Computed values

* SrGeTeS6 (P-31m): r2SCAN meta-GGA density 3.544 g/cm³, mean distance to the nearest neighbour 2.514 Å, lattice constant a 6.289 Å, lattice constant c 13.14 Å
* ordered Ga0.5Al0.5N (P3m1), P3m1 chemical order, 12% hetero-pairs: DFT (PBE) density 4.626 g/cm³, mean distance to the nearest neighbour 1.926 Å, lattice constant a 3.173 Å, lattice constant c 20.54 Å
* LiTl2SbI6 (Fm-3m): r2SCAN meta-GGA density 5.286 g/cm³, mean distance to the nearest neighbour 3.164 Å, lattice constant a 11.77 Å, mean distance from the Tl site to its 12 nearest neighbours 4.163 Å
* LaInAs (I41md): DFT (PBE) density 6.440 g/cm³, mean distance to the nearest neighbour 2.931 Å, lattice constant a 4.148 Å, lattice constant c 19.70 Å, mean distance from the As site to its 3 nearest neighbours 2.890 Å
* InGa5N6 (R3): DFT (PBEsol) density 6.317 g/cm³, mean distance to the nearest neighbour 1.961 Å, lattice constant a 5.616 Å, lattice constant c 15.81 Å, mean distance from the In site to its 4 nearest neighbours 2.121 Å
* LaB6 (Pm-3m), under uniaxial strain of -1.5% in the [001] direction: r2SCAN meta-GGA density 4.791 g/cm³, mean distance to the nearest neighbour 1.849 Å, shortest distance from La to its first shell of neighbours 3.031 Å, longest distance from La to its first shell of neighbours 3.050 Å, mean transverse strain 0.077 %; vs observed: unstrained LaB6 (Pm-3m): density = 4.722 g/cm³ (X-ray density)
* BiIn2Au3 (C2/m): DFT (PBE) density 12.06 g/cm³, mean distance to the nearest neighbour 2.945 Å, lattice constant a 9.020 Å, lattice constant b 5.387 Å, lattice constant c 5.917 Å, β of the conventional cell 99.50 °
* Mo2HfN3 (P-3m1): DFT (PBEsol) density 11.02 g/cm³, mean distance to the nearest neighbour 2.186 Å, lattice constant a 2.892 Å
* NaTl-type ZnLi: DFT (PBEsol) density 4.362 g/cm³, mean distance to the nearest neighbour 2.615 Å, lattice constant a 6.039 Å, mean distance from the Zn site to its 8 nearest neighbours 2.615 Å; vs observed: a = 6.221 Å (NaTl type (B32))
* Si2CGe (P-6m2), at 4 GPa: rev-vdW-DF2 density 3.923 g/cm³, mean distance to the nearest neighbour 2.251 Å, shortest distance from Ge to its first shell of neighbours 2.240 Å, longest distance from Ge to its first shell of neighbours 2.263 Å, change in volume -29.37 %
* MoSnS4 (P3m1): rev-vdW-DF2 density 4.650 g/cm³, mean distance to the nearest neighbour 2.502 Å, lattice constant a 3.473 Å, lattice constant c 11.72 Å, mean distance from the S site to its 3 nearest neighbours 2.502 Å
* WC-type NbN (P-6m2): DFT (PBEsol) density 8.341 g/cm³, mean distance to the nearest neighbour 2.215 Å, lattice constant a 2.934 Å, lattice constant c 2.855 Å, mean distance from the Nb site to its 6 nearest neighbours 2.215 Å; vs observed: a = 2.95, c = 2.772 Å (WC type, N-deficient, NbN0.80-NbN0.90); NbN (phase not stated): density = 8470 kg/m³
* Cu4PtY (F-43m): DFT-LDA density 10.95 g/cm³, mean distance to the nearest neighbour 2.563 Å, lattice constant a 6.886 Å, mean distance from the Y site to its 16 nearest neighbours 2.888 Å
* WTaN2 (P-6m2): DFT (PBE) density 15.35 g/cm³, mean distance to the nearest neighbour 2.212 Å, lattice constant a 2.912 Å, lattice constant c 5.785 Å, mean distance from the Ta site to its 6 nearest neighbours 2.229 Å
* AlLiSe2 (Pna2_1): r2SCAN meta-GGA density 3.431 g/cm³, mean distance to the nearest neighbour 2.425 Å, lattice constant a 6.847 Å, lattice constant b 8.282 Å, lattice constant c 6.550 Å, mean distance from the Al site to its 4 nearest neighbours 2.393 Å; vs observed: a = 6.823, b = 8.266, c = 6.524 Å (single crystal, single-crystal X-ray diffraction, on the paper's own axes)
* Al2SbF (P-6m2): rev-vdW-DF2 density 4.087 g/cm³, mean distance to the nearest neighbour 2.545 Å, lattice constant a 3.063 Å, lattice constant c 19.47 Å, mean distance from the Al site to its first shell of neighbours 2.635 Å
* cubic SnSrO3 (Pm-3m): DFT (PBE) density 6.098 g/cm³, mean distance to the nearest neighbour 2.223 Å, lattice constant a 4.107 Å, mean distance from the Sn site to its 6 nearest neighbours 2.053 Å; vs observed: SnSrO3 (orthorhombic, Pnma): density = 6.56 g/cm³ (powder, X-ray density)
* ZrGe2O6 (C222): DFT (PBEsol) density 3.146 g/cm³, mean distance to the nearest neighbour 1.776 Å, lattice constant a 5.473 Å, lattice constant b 10.25 Å, lattice constant c 6.257 Å, mean distance from the Zr site to its 4 nearest neighbours 1.933 Å
* ZrSi4C5 (R3m): DFT (PBEsol) density 3.841 g/cm³, mean distance to the nearest neighbour 1.918 Å, lattice constant a 3.153 Å, lattice constant c 39.71 Å, mean distance from the Zr site to its 4 nearest neighbours 2.123 Å
* VSeTe (P-6m2): PBE+D3(BJ) density 6.687 g/cm³, mean distance to the nearest neighbour 2.584 Å, lattice constant a 3.402 Å, lattice constant c 12.76 Å, mean distance from the V site to its 6 nearest neighbours 2.584 Å
* TaFePb2O6 (Fm-3m), AFM stacking of FM (001) layers: r2SCAN meta-GGA density 9.695 g/cm³, mean distance to the nearest neighbour 2.156 Å
* Nb2CAl MAX phase: r2SCAN meta-GGA density 6.418 g/cm³, mean distance to the nearest neighbour 2.355 Å, lattice constant a 3.103 Å, lattice constant c 13.95 Å, mean distance from the Al site to its 12 nearest neighbours 2.985 Å; vs observed: density = 6.5 g/cm³ (theoretical density from lattice parameters), a = 3.1, c = 13.8 Å (MAX phase)
* ordered AuAl1.25In0.75 (P-42m): DFT (PBE) density 8.496 g/cm³, mean distance to the nearest neighbour 2.670 Å, lattice constant a 6.268 Å, lattice constant c 6.305 Å, mean distance from the In site to its first shell of neighbours 2.945 Å
* As (Pm-3m): DFT (PBE) density 6.090 g/cm³, mean distance to the nearest neighbour 2.734 Å, lattice constant a 2.734 Å, mean distance from the As site to its 6 nearest neighbours 2.734 Å; vs observed: As (A7, R-3m): density = 5.72 g/cm³ (298 K)